DFT-PBEsol run on body-centered cubic Mo, (111) surface plane, 9.9 Å film finished: E_vac − E_F = 4.11 eV [experiment: work function = 4.55 eV (bcc, single crystal, (111) face)]
MACE-MPA-0 (machine-learned potential) run on Mo3FeCo2B3 (Amm2, no. 38) finished: arithmetic mean of the Voigt and Reuss shear moduli = 125.3 GPa, modulus of elasticity (Hill average) = 331.4 GPa, frequency of the highest optical mode at Γ in the computed cell = 521.5 1/cm, MoFeB–MoCoB mixing energy (P-62m endmembers as reference) = -6.019 meV atom⁻¹, Poisson's ratio (Hill) = 0.323, aggregate compressional wave velocity V_P = 7.310 km/s
DFT (LDA) run on Ni (Fm-3m, no. 225), (311) surface plane, 14.5 Å film finished: E_vac − E_F = 5.12 eV [experiment: Ni (Fm-3m): work function = 5.15 eV (clean metal electrode)]
DFT-PBE run on In3GaN4 (Pm, no. 6), Pb_In defect (site 3 of 3), 8.33% Pb finished: a-axis lattice constant = 5.691 Å, lattice parameter b = 3.491 Å, c-axis lattice parameter = 6.069 Å, doped-site bond distance d_avg, averaged over the 4 nearest neighbours = 2.239 Å, ΔV/V (per-atom volumes) = 1.418 %
DFT (LDA) run on IrInBi (F-43m), (110) surface, 11.4 Å film finished: DOS within ~0.2 eV of E_F = 0.549 states/eV per atom
DFT-PBEsol run on IrNi2Cu2Al5 (Cm, no. 8) finished: DOS within ~0.4 eV of E_F = 0.355 states/eV per atom
DFT-PBEsol run on RuPt (C2/m) finished: computed bandgap = 0.00 eV
DFT-PBEsol run on Ti5CN4 (R-3m, no. 166), neutral N_C defect, 40-atom cell, from the pure elements finished: formation enthalpy = -2.05 eV
BLYP run on MnSnO4 (P2/m), neutral O vacancy (3-fold site), 24-atom cell finished: total spin magnetic moment of the cell = 12 μB, max. atomic spin moment m_s = 2.856 μB
vdW-DF2 run on TaW7N8 (Pm, no. 6), Bi_W defect (site 1 of 7), 1 in 14 finished: DOS within ~0.4 eV of E_F = 0.334 states/eV per atom
DFT-PBEsol run on LiMg7 (P-6m2, no. 187) finished: ΔE_f = -0.02 eV atom⁻¹
DFT (LDA) run on 3R-NbSe2, nanosheet, 1 layer finished: E_vac − E_F = 5.85 eV [experiment: NbSe2 (P63/mmc): work function = 5.9 eV]